When Mg3ZnHg2S4Se2 (No. 1) is calculated with r2SCAN-L (remark: doubtful: it includes the strain energy of another functional's geometry), the heat of formation is -0.97 eV/atom.

We ran r²SCAN on HfTi2SiO8 (No. 59) and found that its heat of formation is -3.30 eV/atom.

When CsPH (No. 1) is calculated with SevenNet-0 (machine-learned potential) (remark: doubtful: it relaxed to a cell whose proportions differ from the given one's by over 8%), the heat of formation is -0.43 eV/atom.

We ran PBEsol on CdHg3Zn4Se8 (P3m1) and found that its heat of formation is -0.45 eV/atom.

We ran PET-OMat-S+D3(BJ) (machine-learned potential) on Cu2SiSe3 (No. 9) and found that its heat of formation is -0.23 eV/atom.

We ran r2SCAN+D4 on Ga3S4 (No. 12) and found that its heat of formation is -0.66 eV/atom.

When SnTe3 (No. 59) is calculated with rev-vdW-DF2, the heat of formation is -0.09 eV/atom.

We ran MACE-MPA-0 (machine-learned potential) on Y3Co7Pt2 (R-3m) and found that its heat of formation is -0.31 eV/atom.

We ran MACE-MPA-0 (machine-learned potential) on GeCO4 (No. 82) and found that its heat of formation is -1.39 eV/atom.

When CdI2-type silicon disulfide is calculated with RPA@r2SCAN, the heat of formation is -0.79 eV/atom. As measured, SiS2 (Ibam) has a formation enthalpy of -250.6 kJ/mol (298 K).

We ran r²SCAN on Ga6N2P3As (P3m1) and found that its heat of formation is -0.31 eV/atom.

We ran PET-OMat-S (machine-learned potential) on Rh8Ga (No. 139) and found that its heat of formation is -0.10 eV/atom.

We ran BEEF-vdW on Cd3Pb2Se4Te (R3m) and found that its heat of formation is -0.49 eV/atom.

When Cu5Al3 (No. 156) is calculated with LDA, the heat of formation is -0.01 eV/atom.

We ran AM05 on B2 TiRu (No. 221) and found that its heat of formation is -0.72 eV/atom. As measured, TiRu (Pm-3m) has a formation enthalpy of -154 kJ/mol (calorimetry).

We ran r²SCAN on V2Hf2C3 (No. 160) and found that its heat of formation is -0.73 eV/atom.

We ran PBEsol on AuAgSn4 (Fd-3m) and found that its heat of formation is -0.07 eV/atom.

When Ag3SnF7 (R3m) is calculated with LDA (remark: doubtful: it includes the strain energy of another functional's geometry), the heat of formation is -1.78 eV/atom.

When ordered Ru2Si1.5Ge1.5 (No. 21) is calculated with r²SCAN, the heat of formation is -0.44 eV/atom.

We ran PBEsol on VNiSb (No. 194) and found that its heat of formation is -0.13 eV/atom.

We ran rev-vdW-DF2 on CdSn2O3 (P4mm) and found that its heat of formation is -1.21 eV/atom.

When W2RuCu (No. 123) is calculated with r²SCAN, the heat of formation is 0.21 eV/atom.

When Zr2FeRh (No. 225) is calculated with MACE-MPA-0 (machine-learned potential), the heat of formation is -0.45 eV/atom.

When SrAg2S2 (No. 139) is calculated with r²SCAN, the heat of formation is -0.97 eV/atom.

We ran PBEsol on Nd2FeRhO6 (No. 123) and found that its heat of formation is -2.12 eV/atom.

When NbNiPd (Pmmn) is calculated with WC (remark: doubtful: it includes the strain energy of another functional's geometry), the heat of formation is -0.33 eV/atom.

When TiMo3Se7Te (P3m1) is calculated with r2SCAN+D3(BJ), the heat of formation is -0.78 eV/atom.

We ran PBEsol on TiW3S6Se2 (No. 166) and found that its heat of formation is -0.67 eV/atom.

We ran LDA on Ca2BiI (No. 156) and found that its heat of formation is -1.35 eV/atom.

We ran SCAN on As2STe2 (No. 166) (remark: doubtful: it includes the strain energy of another functional's geometry) and found that its heat of formation is -0.05 eV/atom.

When Co3Mo2Al (P4/mmm) is calculated with MACE-MPA-0 (machine-learned potential), the heat of formation is -0.16 eV/atom.

We ran MS-PBEl on Ba2TaTiO6 (P4/mmm) and found that its heat of formation is -2.99 eV/atom.